Simulation summary

r2SCAN meta-GGA gives a 2D slab of ZnCl₂ (+1.5% in-plane biaxial strain) an energy relative to the unstrained structure of 1.708 meV per atom and a mean normal membrane stress (tension positive) of 0.949 N/m.

r2SCAN meta-GGA predicts that Ta₃Ru₂ [R3̄m] (using the Mo₃Ru₂ cell parameters) has a DOS within ~0.2 eV of EF of 1.148 states/eV per atom.

SCAN+rVV10 predicts that Zr2FeIr [P4/mmm] (spins up-up-down) (remark: doubtful) has an energy difference E − E(ferromagnetic start) of 25.25 meV per Fe atom.

PET-OMAD-S (machine-learned potential) predicts that Ca3N2 [P63/mmc] has a mean atomic volume of 18.6 Å^3/atom.

r2SCAN meta-GGA gives Cs₂LiCoI₆ [P3̄m1] an E_form of -1.20 eV/atom.

r2SCAN meta-GGA gives Ca₃Co₂O₆ [R3̄c] a largest local magnetic moment (spin contribution) of 2.898 μB. As measured, Ca3Co2O6 (R-3c) has an ordered moment of 5.25 μB (trigonal, single crystal, for Co, magnetometry).

DFT (PBEsol) predicts that CeCu₂BiO₂Se₂ [P4mm] has a total magnetic moment per atom of 0.11 Bohr magnetons per atom.

r2SCAN meta-GGA gives CuAlSTe [I212121] (remark: doubtful: it includes the strain energy of another functional's geometry) an E_form of -0.63 eV/atom.

DFT-LDA predicts that CaB₆ [Pm3̄m] has a mean atomic volume of 9.8 Å^3/atom. Experimentally, it has a volume of 10.17 Å³/atom (diffraction).

OFR2 predicts that Au₄Ag₄Ge [I4/mmm] (using the Au₄Ag₄Sn cell parameters) has a DOS within ~0.2 eV of EF of 0.300 states/eV per atom.

HSE06 hybrid DFT gives YAu [Cmcm] a mean atomic volume of 23.9 Å^3/atom. Experimentally, YAu (Pm-3m) has a volume of 22.54 Å³/atom (diffraction).

EAM (force field) gives Co₅Pt₆ [Immm] (remark: doubtful: it relaxed to a cell whose proportions differ from the given one's by over 8%) a G_Hill of 48.84 GPa, a Young's modulus E in the Hill approximation of 136.7 GPa, a ν_VRH of 0.400, a longitudinal acoustic velocity (polycrystalline average) of 4.173 km s⁻¹, a shear sound speed (polycrystalline) of 1.707 km s⁻¹ and a Debye temperature derived from elastic moduli of 243.4 K.

HSE06+D3 gives C₁₀H₁₄O₄Pt [P1̄] a longest H bond length in the first coordination shell of 1.094 Å.

r2SCAN+D3(BJ) gives SbAs₃Se₆ [P2₁/m] (under uniaxial strain of +1.6% in the [100] direction, other dimensions fixed) an electron band mass of 0.24 m_e.

r2SCAN meta-GGA predicts that Lu₄GeAsSe₂ [P2/m] has an E_form of -1.68 eV/atom.

PET-OMAD-S (machine-learned potential) predicts that AlTeS [P2₁/c] has a mean atomic volume of 22.6 Å^3/atom.